Calculations on HgCd4Se4Te (Imm2) with DFT-PBEsol yield a modulus of rigidity (Hill average) of 14.65 GPa, a modulus of elasticity (Hill average) of 40.00 GPa, a Hill-averaged Poisson ratio of 0.365, a polycrystalline longitudinal sound velocity of 3.341 km s⁻¹, a transverse elastic wave velocity in the polycrystal of 1.540 km s⁻¹ and a ΘD (elastic) of 167.4 K.
Calculations on Zr6Cr3Ir2Au (No. 65) with SevenNet-0 (machine-learned potential) yield a modulus of rigidity (Hill average) of 49.17 GPa, a modulus of elasticity (Hill average) of 136.0 GPa, a Hill-averaged Poisson ratio of 0.383, a polycrystalline longitudinal sound velocity of 5.088 km s⁻¹, a transverse elastic wave velocity in the polycrystal of 2.217 km s⁻¹ and a ΘD (elastic) of 285.7 K.
With PET-OMat-S (machine-learned potential), we obtain for NaAlSiSe4 (No. 82) a modulus of rigidity (Hill average) of 10.51 GPa, a modulus of elasticity (Hill average) of 27.12 GPa, a single-crystal elastic constant C11 of 42.10 GPa, a single-crystal elastic constant C12 of 9.68 GPa, a single-crystal elastic constant C13 of 17.40 GPa and a single-crystal elastic constant C33 of 24.16 GPa.
Calculations on MoTaO4 (P-421m) with DFT-PBEsol yield a modulus of rigidity (Hill average) of 114.9 GPa, a modulus of elasticity (Hill average) of 302.2 GPa, a single-crystal elastic constant C11 of 381.6 GPa, a single-crystal elastic constant C12 of 284.4 GPa, a single-crystal elastic constant C13 of 189.8 GPa and a single-crystal elastic constant C33 of 379.3 GPa.
Calculations on AlSc3O6 (R3) with MACE-MPA-0 (machine-learned potential) yield a modulus of rigidity (Hill average) of 89.81 GPa, a modulus of elasticity (Hill average) of 230.6 GPa, a single-crystal elastic constant C11 of 320.6 GPa, a single-crystal elastic constant C12 of 142.5 GPa, a single-crystal elastic constant C13 of 104.2 GPa and a single-crystal elastic constant C33 of 270.3 GPa.
With DFT-PBEsol, we obtain for MgGe2O5 (Cmcm) a modulus of rigidity (Hill average) of 77.55 GPa, a modulus of elasticity (Hill average) of 202.3 GPa, a Hill-averaged Poisson ratio of 0.304, a polycrystalline longitudinal sound velocity of 7.552 km s⁻¹ and a transverse elastic wave velocity in the polycrystal of 4.004 km s⁻¹.
Calculations on SrAgSeCl (No. 129) with PET-OMAD-S (machine-learned potential) yield a modulus of rigidity (Hill average) of 18.95 GPa, a modulus of elasticity (Hill average) of 49.70 GPa, a single-crystal elastic constant C11 of 77.01 GPa, a single-crystal elastic constant C12 of 30.72 GPa, a single-crystal elastic constant C13 of 33.08 GPa and a single-crystal elastic constant C33 of 53.55 GPa.
With PET-OMAD-S (machine-learned potential), we obtain for Sr3YSi4 (Cm) a modulus of rigidity (Hill average) of 29.27 GPa, a modulus of elasticity (Hill average) of 73.63 GPa, a largest normal-mode wavenumber at the simulation cell's Brillouin-zone center of 354.3 1/cm, an energy of mixing ΔE_mix (reference states: YSi and SrSi, both in space group Cmcm) of 65.11 meV/atom, a Hill-averaged Poisson ratio of 0.258 and a polycrystalline longitudinal sound velocity of 4.821 km s⁻¹.
With PET-MAD-S 1.6 (machine-learned potential), we obtain for La2PdCuAl4 (No. 38) a modulus of rigidity (Hill average) of 35.38 GPa, a modulus of elasticity (Hill average) of 91.64 GPa, a Hill-averaged Poisson ratio of 0.295, a polycrystalline longitudinal sound velocity of 4.695 km s⁻¹, a transverse elastic wave velocity in the polycrystal of 2.531 km s⁻¹ and a ΘD (elastic) of 305.4 K.
With PET-OMAD-S (machine-learned potential), we obtain for gallium antimonide-I (at 2 GPa) a modulus of rigidity (Hill average) of 26.17 GPa, a modulus of elasticity (Hill average) of 68.15 GPa, a single-crystal elastic constant C11 of 79.55 GPa, a single-crystal elastic constant C12 of 46.24 GPa, a single-crystal elastic constant C44 of 35.44 GPa and a Hill-averaged Poisson ratio of 0.302. In experiments on GaSb (F-43m) at ambient pressure, the shear modulus is 34 GPa (polycrystal, 298 K), the C11 is 88.34 GPa (single crystal, 300 K), the C12 is 40.33 GPa (298 K, ultrasonic wave velocities), the C44 is 43.22 GPa (single crystal, 300 K) and the Poisson's ratio is 0.248 (isotropic average of measured elastic constants). In experiments on GaSb (cubic, F-43m) at ambient pressure, the Young's modulus is 76 GPa (298 K).
With PET-OMAD-S+D3(BJ) (machine-learned potential), we obtain for SnInAsSe (P3m1) a modulus of rigidity (Hill average) of 15.59 GPa, a modulus of elasticity (Hill average) of 41.38 GPa, a single-crystal elastic constant C11 of 82.89 GPa, a single-crystal elastic constant C12 of 27.28 GPa, a single-crystal elastic constant C13 of 27.01 GPa and a single-crystal elastic constant C33 of 46.22 GPa.
With DFT-PBEsol, we obtain for Li2CuRh3S6 (R-3) a modulus of rigidity (Hill average) of 33.63 GPa, a modulus of elasticity (Hill average) of 90.27 GPa, a largest normal-mode wavenumber at the simulation cell's Brillouin-zone center of 388.5 1/cm, a Hill-averaged Poisson ratio of 0.342, a polycrystalline longitudinal sound velocity of 5.112 km s⁻¹ and a transverse elastic wave velocity in the polycrystal of 2.504 km s⁻¹.
With PET-OMAD-S (machine-learned potential), we obtain for Pb3CdSTe3 (No. 160) a modulus of rigidity (Hill average) of 18.98 GPa, a modulus of elasticity (Hill average) of 50.04 GPa, a single-crystal elastic constant C11 of 67.94 GPa, a single-crystal elastic constant C12 of 33.08 GPa, a single-crystal elastic constant C13 of 36.51 GPa and a single-crystal elastic constant C33 of 64.95 GPa.
With N12, we obtain for Ba2AlVO6 (No. 225) a modulus of rigidity (Hill average) of 112.3 GPa, a modulus of elasticity (Hill average) of 276.7 GPa, a single-crystal elastic constant C11 of 270.6 GPa, a single-crystal elastic constant C12 of 122.5 GPa and a single-crystal elastic constant C44 of 148.6 GPa.
With PET-OMat-S (machine-learned potential), we obtain for Yb2Ag3RuSi4 (No. 21) a modulus of rigidity (Hill average) of 56.41 GPa, a modulus of elasticity (Hill average) of 145.9 GPa, a largest normal-mode wavenumber at the simulation cell's Brillouin-zone center of 495.9 1/cm, an energy of mixing ΔE_mix (reference states: YbRu2Si2 and YbAg2Si2, both in space group I4/mmm) of 35.57 meV/atom, a Hill-averaged Poisson ratio of 0.293 and a polycrystalline longitudinal sound velocity of 4.804 km s⁻¹.
Calculations on CdHe2SnF6 (Fm-3m) with DFT-PBEsol yield a modulus of rigidity (Hill average) of 23.67 GPa, a modulus of elasticity (Hill average) of 64.08 GPa, a single-crystal elastic constant C11 of 166.0 GPa, a single-crystal elastic constant C12 of 26.39 GPa and a single-crystal elastic constant C44 of 9.10 GPa.